Simulation summary

Compound, Space group, Method, Result, expt.
rock salt TiN, -, PBE, bulk modulus 279 GPa, bulk modulus = 292 GPa
RhGe, Pnma, OFR2, volume 14.9 Å³/atom, volume = 15.01 Å³/atom (diffraction)